We ran r2SCAN+SOC on monoclinic BaAs$_3$ (C2/m, #12) (+1.6% biaxial (001) strain at constant perpendicular cell length) and found that its DOS near E$_F$ (about ±0.2 eV) is 0.043 states/eV per atom.
In experiments on TiS2 (P-3m1), the volume is 18.96 Å³/atom (diffraction). When 1T-TiS2 (P-3m1) is calculated with r2SCAN+D3(BJ), the cell volume per atom is 19.1 Å^3/atom.
We ran DFT-PBEsol on orthorhombic CdZn$_3$SeS$_3$ (Amm2, #38) and found that its enthalpy of formation is -0.71 eV atom⁻¹.
We ran DFT-PBEsol on tetragonal MnFeZnAl$_3$ (I4/mmm, #139) and found that its K$_0$ is 138 GPa.
When unstrained NbIr (L1_0, P4/mmm) is measured, the density is 15.2 g/cm³. When unstrained NbIr (P4/mmm) is measured, a = 2.85, c = 3.861 Å (diffraction). When L10 NbIr (-1.5% strain applied along the [100] axis) is calculated with DFT-r2SCAN, the cell length c is 3.890 Å, the crystal density is 15.05 g/cm3, the mean nearest-neighbour distance is 2.798 Å, the shortest Ir–X distance (X in the first shell) is 2.798 Å, the longest Ir–X distance (X = first-shell neighbor) is 2.870 Å and the mean lateral strain ε$_{lat}$ is 0.388 %.
We ran DFT-PBEsol on monoclinic ScPS$_2$ (Cm, #8) and found that its enthalpy of formation is -1.18 eV atom⁻¹.
We ran OFR2 on orthorhombic NiAuIn (Imma, #74) (+3% strain applied along the [010] axis) and found that its calculated band gap E$_g$ is 0.00 eV.
In experiments on CuInTe2 (I-42d), the formation enthalpy is -107.1 kJ/mol, or -0.2775 eV/atom. When tetragonal CuInTe$_2$ (I-42d, #122) is calculated with SevenNet-0 (machine-learned potential), the enthalpy of formation is -0.30 eV atom⁻¹.
We ran PET-OMat-S (machine-learned potential) on trigonal Sr$_2$CaO$_3$ (P-3m1, #164) ((0001) biaxial strain, ε = +0.5%) and found that its cell volume per atom is 16.6 Å^3/atom.
We ran DFT-r2SCAN on tetragonal K$_2$MgCdAs$_2$ (P-4m2, #115) and found that its enthalpy of formation is -0.71 eV atom⁻¹.
We ran PET-OMAD-S (machine-learned potential) on orthorhombic NbVS$_5$ (Pnma, #62) and found that its lowest optical-branch frequency at the BZ center (negative for an imaginary mode) is -43.55 1/cm.
When trigonal In$_5$AlAs$_2$Sb$_4$ (P3m1, #156) ((0001) biaxial strain, ε = +1%) is calculated with DFT-r2SCAN, the cell length a is 4.530 Å, the cell length c is 21.88 Å, the crystal density is 5.288 g/cm3, the mean nearest-neighbour distance is 2.715 Å, the shortest Al–X distance (X in the first shell) is 2.452 Å and the longest Al–X distance (X = first-shell neighbor) is 2.688 Å.
When tetragonal Nb$_2$IrRh (P4/mmm, #123) is calculated with SevenNet-0 (machine-learned potential), the C$_{44}$ is 59.69 GPa, the Poisson's ratio (Hill) is 0.409, the polycrystalline P-wave velocity is 4.920 km/s, the transverse elastic wave velocity in the polycrystal is 1.928 km/s and the Debye characteristic temperature from elastic data is 257.4 K.
When Fr4SeS5 (Cm) is calculated with rMS-RPBEl, the electron effective mass m* is 0.84 m0.
When monoclinic AuNO$_2$F$_6$ (P2/m, #10) (at a pressure of 1 GPa) is calculated with r2SCAN+D3(BJ), the cell volume per atom is 12.3 Å^3/atom.
We ran r2SCAN+rVV10 on tetragonal PbO (I4/m, #87) (under +1.2% shear between [100] and [001]) and found that its strain energy is 0.012 meV per atom and its shear stress is 0.015 GPa.